Simulation summary

We ran HSE03 on tetragonal Hf$_{2}$Zr$_{2}$NbN$_{5}$(110) surface [I4mm] (6.7 Å slab) and found that its calculated electronic band gap is 0.00 eV.
We ran vdW-DF on a neutral V$_{\mathrm{Ag}}$ center in cubic BaAgAlH$_{6}$ [F$\bar{4}$3m] (36-atom supercell) and found that its near-Fermi-level density of states (DOS, window half-width ≈ 0.4 eV) is 0.102 states/eV per atom.
We ran PBEsol on the (11-20) surface of Ga5P2Sb3 [R3m] (6.2 Å film) and found that its surface energy per unit area is 0.59 J/m².
When orthorhombic Cd$_{5}$STe$_{4}$(100) surface [Imm2] (4.5 Å slab) is calculated with HSE06, the mean nearest-neighbor separation is 2.647 Å, the slab thickness between the outermost nuclei is 3.224 Å and the min. internuclear distance is 2.461 Å.
We ran LDA on tetragonal CaZrMn$_{4}$Si$_{4}$ [P4/mmm] and found that its near-Fermi-level density of states (DOS, window half-width ≈ 0.4 eV) is 0.562 states/eV per atom and its max. atomic spin moment m$_{s}$ is 2.120 μB.
When monoclinic Pd$_{2}$Ge$_{2}$S$_{4}$TeSe [Cm] is calculated with vdW-DF-cx, the CBM effective mass is 0.31 m_e.
We ran PET-OMat-S (machine-learned potential) on CrP [I41md] and found that its cell volume per atom is 12.3 Å^3/atom. In the lab, CrP (Pnma) shows a volume of 12.47 Å³/atom (diffraction).
We ran r²SCAN on tetragonal CaNi$_{4}$Si$_{2}$(101) surface [I4/mcm] (12.7 Å slab) and found that its surface energy per unit area is 1.71 J/m².